## Ta3NbSe16I2 (space group F222)
PET-OMat-S (machine-learned potential) results
enthalpy of formation: -0.55 eV atom⁻¹

## VGa3 (space group Pm-3n), at 10 GPa
rSCAN results
remark: not the ground state
magnetic moment: 0.66 μB/atom

## H12CuSiN2O6 (space group P-1)
rev-vdW-DF2 results
computed Eg: 0.59 eV

## Ge7 Sn1 (space group R3)
PBEsol results
computed Eg: 0.00 eV
experiment: Ge7 Sn1 (alloy, Fd-3m): band gap = 0.46 eV (film, 295 K, photoluminescence peak)

## Nb1 O5 W1 (space group Amm2)
PBE results
volume per atom: 13.8 Å³ per atom

## Fe3 Na2 O6 Pd1 (space group R-3m)
PBE+U results
maximum site-projected spin moment: 3.730 μ_B

## Cd3 In1 (space group Immm), ε_[100] = +0.8%, uniaxial
PBE+D3(BJ) results
remark: doubtful
E_strain: 0.540 meV atom⁻¹

## Ge2 Se1 Sn1 Te2 (space group Imm2)
revPBE results
remark: doubtful: it includes the strain energy of another functional's geometry
enthalpy of formation: -0.15 eV atom⁻¹

## Bi1 Na1 O6 Ti2 (space group I-42m)
r2SCAN results
computed Eg: 2.59 eV
experiment: Bi1 Na1 O6 Ti2 (alloy, R3c): band gap = 3.26 eV (diffuse reflectance)

## Ag1 F2 O2 V1 (space group P2_1/m)
r2SCAN results
maximum site-projected spin moment: 0.000 μ_B

## S2 Se6 Si1 Sn3 (space group P-3m1)
PET-OMAD-S+D3(BJ) (machine-learned potential) results
enthalpy of formation: -0.40 eV atom⁻¹

## Ga1 In1 N1 Sb1 (space group R3m), ε_biax = +1.6% in the (10-10) plane
SevenNet-l3i5 (machine-learned potential) results
volume per atom: 22.8 Å³ per atom

## Ga1 O6 Sc3 (space group R3)
LDA results
volume per atom: 10.8 Å³ per atom

## Fe1 La1 Si1 (space group P4/nmm), ε_[110] = +1%, uniaxial
r2SCAN results
computed Eg: 0.00 eV

## B3 N2 P1 (space group Imm2), ε_[100] = +1.6%, uniaxial
LDA results
E_strain: 3.296 meV atom⁻¹
uniaxial stress (+ tensile, − compressive): 8.827 GPa

## Sn (space group Fm-3m)
GFN1-xTB (tight binding) results
VRH shear modulus G: 64.87 GPa
Young's modulus E in the Hill approximation: 174.5 GPa
C11: 223.5 GPa
C12: 170.3 GPa
C44: 116.1 GPa
experiment: Sn (I41/amd): shear modulus = 18 GPa (cast), Young's modulus = 54.3 GPa (polycrystal, 291 K, cast, static or longitudinal vibrations)